Simulation summary

At the r²SCAN level, Ca2YP (P4/nmm) shows a density ρ of 2.50 g/cm3, an E_hull (compound itself excluded from the hull) of 3 meV per atom, a cohesive energy of the solid of 3.85 eV atom⁻¹ and a DOS at the Fermi level of 0.64 per eV per atom.

At the r²SCAN+rVV10 level, ZrNbCo4Sn2 (P4/mmm, tetragonal) shows a volume per atom of 14.8 A^3/atom.

According to r²SCAN, Ti2TcO6 (P-31m, trigonal) has a formation energy of -2.70 eV atom⁻¹.

According to r²SCAN+U, TiRuO4 (I41md, tetragonal) has a modulus of elasticity in shear of 106 GPa and a tensile modulus of 279 GPa.

According to r²SCAN, AgNiO3 (Cmmm, orthorhombic) has a density ρ of 6.89 g/cm3, an E_hull (compound itself excluded from the hull) of 87 meV per atom, a cohesive energy of the solid of 3.77 eV atom⁻¹ and a DOS at the Fermi level of 0.25 per eV per atom.

At the r²SCAN level, the (100) surface of Mn3Fe (Immm, orthorhombic) shows an electron work function of 3.82 eV.

According to derived from G0W0 from HSE06, Sc4Ge4NO2F27 (P1, triclinic) (start: HSE06) has a G₀W₀ quasiparticle gap opening relative to HSE06 of 2.51 eV.

According to r²SCAN+D4, S (P3121, trigonal) has a volume per atom of 25.4 A^3/atom. When S (Fddd) is measured, the volume is 25.32 Å³/atom (diffraction).

According to r²SCAN, the (110) surface of Be4Ge5As6Po (F-43m, cubic) has an ionisation energy of 4.91 eV.

According to r²SCAN, NaMn2NS (P4mm, tetragonal) has a formation energy of -0.78 eV atom⁻¹.

At the r²SCAN level, MgNi2Pd9Te2 (P4mm, tetragonal) shows a formation energy of -0.25 eV atom⁻¹.

At the PBEsol+DMFT at 600 K with a fixed double counting level, ScCoPdIn (P4/nmm) (double counting: fixed, bands: pbesol, kelvin: 600) shows a magnetic-ion share of the DMFT DOS at the gap edge where that share is smaller (0 if gapless or if a wide band sets the gap) of 0.00 %.

At the r²SCAN+U level, Sr2CoRuO6 (C2/m, monoclinic) shows a density ρ of 5.98 g/cm3 and an E_hull (compound itself excluded from the hull) of -4 meV per atom.

At the r²SCAN level, Ga3O4 (P63mc, hexagonal) shows a magnetization M of 0.00 μB per atom.

According to r²SCAN, Be2Si (Fm-3m) has a formation energy of 0.25 eV atom⁻¹.

According to r²SCAN, Cs2MnBr4 (P42/nnm, tetragonal) has a volume per atom of 40.4 A^3/atom. In experiments on Cs2MnBr4 (Pnma), the volume is 38.27 Å³/atom (diffraction).

According to r²SCAN+rVV10, Ni2HfZrS6 (P-3m1) has a volume per atom of 18.9 A^3/atom.

At the PBEsol+DMFT at 600 K level, SrNiN (Pnma) (double counting: following, bands: pbesol, kelvin: 600) shows a magnetic-ion share of the DMFT DOS at the gap edge where that share is smaller (0 if gapless or if a wide band sets the gap) of 0.00 %.

At the r²SCAN+rVV10 level, the (11-22) surface of Ta2MnCo3 (P63/mmc, hexagonal) shows an electron work function of 4.47 eV.

According to HSE06+D3, RuNbO5 (P-1, triclinic) has a theoretical minimum direct energy gap of 1.87 eV and a density ρ of 5.92 g/cm3.

According to r²SCAN, Y3HfPt4PbBi3 (P-4m2, tetragonal) has a magnetization M of 0.00 μB per atom.

At the r²SCAN level, HfV6Rh (P4mm) shows a density ρ of 8.37 g/cm3, an E_hull (compound itself excluded from the hull) of 57 meV per atom, a cohesive energy of the solid of 5.17 eV atom⁻¹ and a DOS at the Fermi level of 1.12 per eV per atom.

According to G0W0 with the Bethe-Salpeter equation (from r²SCAN), K2NiF4-type Ca2GeO4 (I4/mmm, tetragonal) (remark: estimated for the indirect exciton, with the direct one at 5.99 eV) has a theoretical optical energy gap from BSE on top of G0W0 of 5.46 eV.

According to r²SCAN+U, CuFeGa4O8 (P-1, triclinic) has a magnetization M of 0.00 μB per atom.

According to r²SCAN+rVV10, HgSnBi2 (R-3m, rhombohedral) has a volume per atom of 29.7 A^3/atom.

At the r²SCAN level, MgPtMoO6 (I41/amd, tetragonal) shows a formation energy of -1.70 eV atom⁻¹.

At the r²SCAN level, Fe2MnGe (P4/mmm, tetragonal) shows a formation energy of -0.09 eV atom⁻¹.

At the r²SCAN level, HfV2Co (P21/m, monoclinic) shows a density ρ of 9.69 g/cm3, an E_hull (compound itself excluded from the hull) of 54 meV per atom, a cohesive energy of the solid of 5.26 eV atom⁻¹ and a DOS at the Fermi level of 0.85 per eV per atom.

According to r²SCAN, Be2Al6O11 (P21, monoclinic) has a theoretical band gap of 6.25 eV.

At the r²SCAN level, Na2BeO2 (C2/m, monoclinic) shows a volume per atom of 13.2 A^3/atom. Experimentally, Na2BeO2 (P21) has a volume of 11.89 Å³/atom (diffraction).

According to PBEsol+DMFT at 600 K, Mg4Ti3VN8 (R-3m, rhombohedral) has a magnetic-ion share of the DMFT DOS at the gap edge where that share is smaller (0 if gapless or if a wide band sets the gap) of 0.00 %.

According to r²SCAN, ScNbN2 (P63/mmc, hexagonal) has a modulus of elasticity in shear of 203 GPa and a tensile modulus of 491 GPa.